DFT results

Crystal  Space group  System  Method  Remark  Result  measured
Heusler GaZrNi₂  Fm3̄m, #225  -  LDA  -  shear modulus G 25 GPa; Young's modulus of elasticity 73 GPa  -
Hg₂MgSe₂S  Cmc2₁, #36  -  HSE06  -  volume per atom 27.1 Å³ per atom  -
NbMg₃₂Bi₁₅O₇₂  P3, #143  -  r2SCAN  -  net spin moment 0.00 μ_B/atom  -
Ti3Re2Al  P4/mmm  -  r2SCAN  -  volume per atom 15.4 Å³ per atom  -
CdI2-type hafnium diselenide  -  -  r2SCAN+rVV10  -  formation energy -1.54 eV per atom  -
InSc₃N₂  P6₃/mmc, #194  Cl interstitial defect (Clᵢ)  r2SCAN  with the framework broken  Cl–host binding energy for a single guest atom -0.95 eV  -
Hf2Au  I4/mmm  -  r2SCAN  -  formation energy -0.47 eV per atom  -
TiAl3-type Ni₃Ta  -  -  r2SCAN+rVV10  -  net spin moment 0.00 μ_B/atom  -
WMg₂O₅  Cmcm, #63  -  the study of doping limits (r2SCAN, against HSE06's band edges)  -  Fermi-level limit for hole doping, measured upward from the top of the valence band 2.02 eV; n-type doping limit below the conduction band minimum -0.34 eV  -
Hg2CdSe2S  Cmc21  (100) surface  r2SCAN+rVV10  -  γ_surf 0.28 J/m²  -
Ga₃VN₂₀O₅₆  C2, #5  -  r2SCAN+rVV10  the magnetic order is undecided  maximum atomic magnetic moment μ_max 1.60 μ_B; magnetization 0.02 T; E(lowest non-FM order) − E(FM) 0.0 meV per magnetic atom  -
Hf3Ge2  P4/mbm  -  r2SCAN+rVV10  -  incompressibility 146 GPa  -
titanium(IV) carbonate  Pa3̄, #205  H interstitial defect (Hᵢ)  the study of a defect (r2SCAN+rVV10, against HSE06's band edges, with one trapped carrier's self-interaction removed)  -  E_f(defect) at EF = (EV + EC)/2 for the most favorable chemical potentials -0.43 eV  -
YTa3O9  P21  -  an optimally tuned hybrid with spin-orbit coupling  -  computed band-gap energy 5.42 eV  -
barium metatantalate  P3̄1m, #162  -  HSEsol  -  computed smallest direct gap 6.12 eV; bandgap calculated with spin–orbit coupling (SOC) 5.90 eV; crystal density 7.19 g/cc; E_compound − E_competing phases 12 meV per atom  BaTa2O6 (hexagonal, P6/mmm): density 7.65 g/cm³ (experimental density); BaTa2O6 (orthorhombic): band gap 4.1 eV; BaTa2O6 (tetragonal, P4/mbm): band gap 3.8 eV
TiCu₂Te₃  C2/m, #12  -  HSE06 with spin-orbit coupling  -  computed band-gap energy 0.31 eV  -
MnHg₇Cu₈Ag₈Ge₈S₃₂  I4̄, #82  -  HSE06  -  computed band-gap energy 1.11 eV  -
zirconium monobromide  Fm3̄m, #225  spin-restricted  r2SCAN  -  volume per atom 21.4 Å³ per atom  ZrBr (R-3m): volume 24.86 Å³/atom (diffraction)
Al2IrO6  P321  -  r2SCAN  -  crystal density 6.69 g/cc; E_compound − E_competing phases 85 meV per atom; E_coh 5.57 eV per atom  -
Al₃NiZr₂  R3̄m, #166  -  r2SCAN  -  computed band-gap energy 0.00 eV  -
Co4Al  I4/m  -  r2SCAN  -  crystal density 7.69 g/cc; E_compound − E_competing phases 91 meV per atom; E_coh 4.62 eV per atom; DOS at the Fermi level 0.63 per eV per atom  -
gallium(III) sulfide  R3̄m, #166  -  r2SCAN+rVV10  -  ΔE_vac across an isolated layer 0.00 eV  -
PbP₇  P2₁/c, #14  -  HSE06  -  computed smallest direct gap 1.70 eV  -
TaRu3  Pm-3m  dilute Ag solute  r2SCAN  -  silver heat of solution 0.88 eV; dissolution energy of silver at saturation 0.88 eV; Ag impurity relaxation volume Ω_rel 2.5 Å^3  -